| compound | space group | case | experiment | functional | remark | result |
|---|---|---|---|---|---|---|
| VRh2Ni | #123 | - | - | DFT-HSE06 | - | ΔHf -0.4 eV atom⁻¹ |
| Ge2SnTe4 | #12 | - | - | DFT-PBEsol | - | density of states within about 0.4 eV of the Fermi energy 0.396 states/eV per atom |
| Pb2SnGeP4 | #82 | - | - | DFT (LDA) | - | ΔHf 0.2 eV atom⁻¹ |
| indium(II) telluride | #160 | - | InTe (Fm-3m): volume 29.22 Å³/atom (diffraction) | r2SCAN+D3(BJ) | - | volume 36 A^3/atom |
| Ga4AlAs2Sb3 | #8 | - | - | r2SCAN+rVV10 | - | directional harmonic mean hole mass ⟨1/mh*⟩⁻¹ 0.116 m_e |
| AgZn2AlS4 | #121 | - | - | TM | - | conduction-band effective mass 0.21 m_e |
| TiSiC2 | P-4m2 | at 6 GPa | - | BEEF-vdW | - | calculated Eg (direct) 0.531 eV |
| Si2Se3O | C2 | - | - | DFT-PBEsol | - | bulk modulus 25 GPa |
| Cu3AuSn4Sb4 | #215 | - | - | DFT-HSE06 | - | ΔHf 0.1 eV atom⁻¹ |
| Rh2PdZn3 | #123 | - | - | DFT-r2SCAN | - | frequency of the lowest Γ-point optical mode (negative values denote imaginary frequencies) 104.8 cm^-1 |
| LuLiO2 | #194 | - | - | r2SCAN+D3(BJ) | - | calculated Eg (direct) 3.284 eV |
| Ir2CuPt | #225 | - | - | DFT-r2SCAN | - | ρ 18.99 g/cc; nearest-neighbor distance averaged over all atoms 2.633 angstrom; cell parameter a 6.082 angstrom; average distance from the Pt site to its 8 nearest neighbors 2.633 angstrom |
| ordered Mg0.5Cd0.5S | #115 | (001) biaxial strain, ε∥ = -3.6%, ε⊥ = 0 | - | BLYP | - | strain energy 25.48 meV/atom; direction-averaged in-plane stress σip (positive for tension) -4.541 GPa |
| BaAsH | #11 | - | - | PBEsol+SOC | - | bulk modulus 32 GPa |
| ordered Hf0.75Zr0.25N | #25 | - | - | PET-OMAD-S (machine-learned potential) | without LO-TO splitting | highest-frequency Γ mode without LO–TO splitting 637 cm^-1 |
| Au2In2Sb | #164 | - | - | BEEF-vdW | doubtful | density of states within about 0.2 eV of the Fermi energy 0.420 states/eV per atom |
| Ta2Nb3VN6 | #187 | - | - | DFT-r2SCAN | - | ΔHf -1.3 eV atom⁻¹ |
| Ti3RuAl2N2 | #156 | - | - | DFT-HSE06 | - | density of states within about 0.2 eV of the Fermi energy 0.403 states/eV per atom |
| ordered GaAs0.2Sb0.8 | #119 | - | - | DFT-PBEsol | - | polycrystalline shear modulus in the Voigt-Reuss-Hill approximation 32.01 GPa; Young's modulus (Voigt–Reuss–Hill average) 80.21 GPa; stiffness matrix element C11 101.0 GPa; stiffness matrix element C12 22.56 GPa; stiffness matrix element C13 38.80 GPa; stiffness matrix element C33 84.07 GPa |
| BeMg4S3Te2 | #160 | - | - | DFT-PBEsol | - | Debye temperature ΘD from the average sound velocity 189.5 K |
| 1T-SnSe2 | P-3m1 | +0.75% uniaxial strain along [1-100] | unstrained SnSe2 (P-3m1): smallest direct gap 1.62 eV (optical measurement) | rVV10 | doubtful: the gap is so narrow that the bands may be crossed or inverted | calculated Eg (direct) 0.252 eV |
| Lu2C3N6 | R32 | - | volume 15.16 Å³/atom (293 K, diffraction) | DFT-r2SCAN | - | volume 15 A^3/atom |
| RbLaO2 | #194 | - | - | r2SCAN+D4 | without LO-TO splitting | highest-frequency Γ mode without LO–TO splitting 440 cm^-1 |
| MnCo3B2 | #42 | - | - | r2SCAN+rVV10 | - | total magnetic moment per atom 1.1 μB per atom |
| CdPSeS2 | #12 | - | - | HSE06+D3 | - | ρ 3.994 g/cc; nearest-neighbor distance averaged over all atoms 2.193 angstrom; cell parameter a 6.392 angstrom; unit-cell parameter b 10.85 angstrom; cell parameter along the c axis 7.177 angstrom; β (conventional cell) 106.7 deg |
| LiCo2GaO4 | #121 | - | - | TASK | not the ground state | directional harmonic mean hole mass ⟨1/mh*⟩⁻¹ 2.191 m_e; maximum local spin moment 2.647 Bohr magnetons |
| Sc2ZrPdCu2Al3 | #38 | - | - | vdW-DF3-opt2 | - | density of states within about 0.2 eV of the Fermi energy 0.633 states/eV per atom |
| Au3Ge | Pm-3m | - | - | PET-OMAD-S (machine-learned potential) | - | volume 17 A^3/atom |
| zincblende gallium(III) antimonide | #216 | P = 2 GPa | GaSb (F-43m) at ambient pressure: longitudinal speed of sound 4.26 km/s (298 K), transverse speed of sound 2.52 km/s; GaSb (cubic, F-43m) at ambient pressure: Debye temperature 269 K (300 K) | PET-OMAD-S (machine-learned potential) | - | vL (polycrystal) 3.991 km/s; transverse sound velocity vt of the polycrystalline aggregate 2.126 km/s; Debye temperature ΘD from the average sound velocity 234.4 K |
| YRu2B2 | #139 | - | - | DFT-PBEsol | - | frequency of the lowest Γ-point optical mode (negative values denote imaginary frequencies) 110.0 cm^-1 |
| Zr2S | P-3m1 | - | - | DFT-r2SCAN | without LO-TO splitting | highest-frequency Γ mode without LO–TO splitting 357 cm^-1 |
| Bf-titanium monoboride | - | - | TiB (Pnma): band gap 0 eV (a metal, no gap) | MS-B86bl | - | calculated band gap 0.0 eV |